DFT results

lutetium manganese oxide LuMnO$_3$ (P6$_3$cm) | vdW-DF-cx | elastic constant C33 355 GPa | elastic constant C44 94.7 GPa | elastic constant C66 53.1 GPa
scheelite-type GdLiF$_4$ | r2SCAN+D4 | elastic constant C33 164 GPa | elastic constant C44 38.6 GPa | elastic constant C66 24.6 GPa
sillenite TiBi$_{12}$O$_{20}$ | PBE0 | elastic constant C33 119 GPa | elastic constant C44 18.9 GPa | elastic constant C66 18.9 GPa [experiment: C44 24 GPa (295 K)]
zinc-blende AlAs | revTPSS | elastic constant C33 108 GPa | elastic constant C44 54.0 GPa | elastic constant C66 54.0 GPa [experiment: C44 57.2 GPa (zinc blende, 300 K)]
NiSO4·H2O (C2/c) | vdW-DF2 | elastic constant C33 87.7 GPa | elastic constant C44 32.6 GPa | elastic constant C66 26.3 GPa
calcium copper oxide Ca$_2$CuO$_3$ (Immm) | vdW-DF3-opt2 | elastic constant C33 274 GPa | elastic constant C44 104 GPa | elastic constant C66 40.4 GPa
SmAlO3 (Pnma) | DFT (LDA) | elastic constant C33 411 GPa | elastic constant C44 148 GPa | elastic constant C66 145 GPa
α-Al$_2$O$_3$ | AM05 | elastic constant C33 466 GPa | elastic constant C44 142 GPa | elastic constant C66 157 GPa [experiment: C33 502 GPa (sapphire, single crystal), C44 146 GPa (sapphire (corundum), 298 K), C66 167 GPa (trigonal, single crystal)]
Re2P (Pnma) | r2SCAN+rVV10 | elastic constant C33 538 GPa | elastic constant C44 228 GPa | elastic constant C66 192 GPa
rock-salt ZrN (Fm-3m) | DFT (LDA) | elastic constant C33 622 GPa | elastic constant C44 126 GPa | elastic constant C66 126 GPa [experiment: C44 138 GPa (rock salt)]
zinc-blende CuCl | DFT-HSE06 | elastic constant C33 54.3 GPa | elastic constant C44 16.9 GPa | elastic constant C66 16.9 GPa [experiment: C44 15.7 GPa (cubic ZnS structure)]
rock-salt MgS | revPBE | elastic constant C33 130 GPa | elastic constant C44 52.7 GPa | elastic constant C66 52.7 GPa
palmierite-type Sr$_3$P$_2$O$_8$ | optB88-vdW | elastic constant C33 200 GPa | elastic constant C44 46.2 GPa | elastic constant C66 46.0 GPa
rock-salt BaSe | r2SCAN+D4 | elastic constant C33 91.4 GPa | elastic constant C44 16.4 GPa | elastic constant C66 16.4 GPa
scheelite-type MoCaO$_4$ | DFT (LDA) | elastic constant C33 145 GPa | elastic constant C44 35.7 GPa | elastic constant C66 41.7 GPa [experiment: C33 126 GPa (single crystal, 293 K), C44 36.9 GPa (tetragonal 4/m, single crystal), C66 46.1 GPa (single crystal, 293 K)]
marcasite-type FeSe$_2$ | optB86b-vdW | elastic constant C33 242 GPa | elastic constant C44 72.1 GPa | elastic constant C66 118 GPa
half-Heusler PdErSb | DFT-PBE | elastic constant C33 143 GPa | elastic constant C44 48.8 GPa | elastic constant C66 48.8 GPa
MAX-phase AlCr$_2$C | vdW-DF2 | elastic constant C33 308 GPa | elastic constant C44 114 GPa | elastic constant C66 117 GPa
Al$_2$Mn$_3$Si$_3$O$_{12}$ (Ia$\bar{3}$d) | B3LYP | elastic constant C33 289 GPa | elastic constant C44 88.4 GPa | elastic constant C66 88.4 GPa [experiment: C44 95.2 GPa (spessartite, garnet, single crystal, 298 K, 95 mol% spessartite)]
CeNiC2 (Amm2) | HSEsol | elastic constant C33 290 GPa | elastic constant C44 132 GPa | elastic constant C66 82.0 GPa
delafossite PdCoO$_2$ | vdW-DF2 | elastic constant C33 435 GPa | elastic constant C44 54.3 GPa | elastic constant C66 85.7 GPa
matlockite-type PbBrF | rev-vdW-DF2 | elastic constant C33 45.0 GPa | elastic constant C44 20.0 GPa | elastic constant C66 29.7 GPa
Er-Pd-Bi compound ErPdBi (F$\bar{4}$3m) | DFT-HSE06 | elastic constant C33 140 GPa | elastic constant C44 47.5 GPa | elastic constant C66 47.5 GPa
sodium osmium oxide NaOsO$_3$ (Pnma) | MS2 | elastic constant C33 268 GPa | elastic constant C44 69.7 GPa | elastic constant C66 76.1 GPa